Calculated properties

With r2SCAN+rVV10, we obtain for the (20-21) hcp Sc surface a surface formation energy of 1.44 J m-2.

With r2SCANh, we obtain for Ag2MgSiTe4 (I-42m) a net magnetization of 0.00 Bohr magnetons per atom.

Calculations on the (110) surface of MnFeSn4 (I422) with r2SCAN meta-GGA yield a NH3 adsorption energy ΔE_ads in the molecular state from r2SCAN of -0.27 eV.

With r2SCAN meta-GGA, we obtain for trigonal Mn2RhTe6 (P-31m, no. 162) a net magnetization of 0.00 Bohr magnetons per atom.

With r2SCAN+U, we obtain for BaMn2Si2O7 (C2/c) a crystallographic density Dx of 4.15 g/cm^3 and a formation energy with respect to competing phases of -5 meV/atom.

With r2SCAN meta-GGA, we obtain for the (11-26) rhombohedral Rh3Sm2Zn surface (R-3m, no. 166) a work function of 3.49 eV.

With r2SCAN meta-GGA, we obtain for trigonal Co2Fe7 (P-3m1, no. 164) a bulk modulus of 195 GPa.

Calculations on tetragonal Ag6RbTe2 (P4/mmm, no. 123) with r2SCAN+rVV10 yield a crystallographic density Dx of 7.51 g/cm^3, a formation energy with respect to competing phases of 40 meV/atom, an energy of cohesion of 3.01 eV per atom and a density of states at the Fermi level of 0.15 per eV per atom.

With r2SCAN meta-GGA, we obtain for the (112) surface of La2Cu2Ge3 (Cmcm) a surface formation energy of 0.95 J m-2.

With r2SCAN, against HSE06's band edges, we obtain for interstitial Ag in La2O2(O2) (C2/m) a donor level below the CBM of 3.28 eV.

With r2SCAN meta-GGA, we obtain for the (-111) surface of Ga7Re(BF4)8 (P1) a surface formation energy of 0.07 J m-2.

Calculations on hexagonal InSc2Te (P6_3/mmc, no. 194) with r2SCAN meta-GGA yield a bulk modulus of 62 GPa.

Calculations on half-Heusler BiPdY with r2SCAN meta-GGA yield a ΔEf of -1.05 eV per atom.

Calculations on orthorhombic IrLa (Cmcm, no. 63) with r2SCAN meta-GGA yield a modulus of elasticity in shear of 23 GPa and a tensile modulus of 65 GPa.

In the lab, BiO4V (pucherite, Pbcn) shows a density of 6.57 g/cm³. Calculations on tetragonal scheelite BiO4V (I4_1/a, no. 88) with HSE06 hybrid DFT yield a theoretical smallest direct band-gap energy Eg,dir of 3.49 eV, a crystallographic density Dx of 7.09 g/cm^3 and a formation energy with respect to competing phases of 25 meV/atom.

With r2SCAN meta-GGA, we obtain for full-Heusler AlCo2Cr a r.m.s. velocity on the Fermi surface of 2.63 10⁵ m/s, a plasma frequency along the a axis of 2.87 eV, an intraband plasma frequency for b-axis polarisation of 2.87 eV and a plasma frequency for light polarized along c of 2.87 eV.

Calculations on tetragonal Co5Fe4 (I4/mmm, no. 139) with r2SCAN meta-GGA (remark: 62% if the elements aren't told apart) yield a dominant facet family's share of the equilibrium crystal shape (ECS) area of 33 %.

Calculations on rhombohedral O14PbTi3Y4 (R-3m, no. 166) with r2SCAN meta-GGA yield a net magnetization of 0.00 Bohr magnetons per atom.

With r2SCAN meta-GGA, we obtain for the (110) tetragonal As4Ga3In surface (I-42m, no. 121) a surface formation energy of 0.67 J m-2.

With r2SCAN meta-GGA, we obtain for La2IrGe (P21/m) a modulus of elasticity in shear of 15 GPa and a tensile modulus of 43 GPa.

With r2SCAN meta-GGA, we obtain for the (100) surface of Sr2Pt(OH)8 (P21/c) a CBM depth below vacuum (semi-local functional) of 1.98 eV and a semilocal ionization energy of 5.18 eV.

Calculations on the (001) tetragonal CaO4Ru surface (I4_1/a, no. 88) with RPBE (remark: relaxed again to a volume 10% larger than its try's) yield an oxygen adsorption energy calculated with the RPBE functional of 3.15 eV, a chlorine adsorption energy calculated with the RPBE functional of 0.68 eV and a RPBE adsorption energy difference E_ads(O) − E_ads(Cl) of 2.47 eV.

Calculations on orthorhombic HgINO3 (Pnma, no. 62) with r2SCAN+D4 yield a net magnetization of 0.00 Bohr magnetons per atom.

In experiments on Bi2WO6 (Pca21), the volume is 13.53 Å³/atom (296 K, diffraction). Calculations on Bi2WO6 (Aea2) with r2SCAN+rVV10 yield an average volume per atom of 13.6 Å³/atom.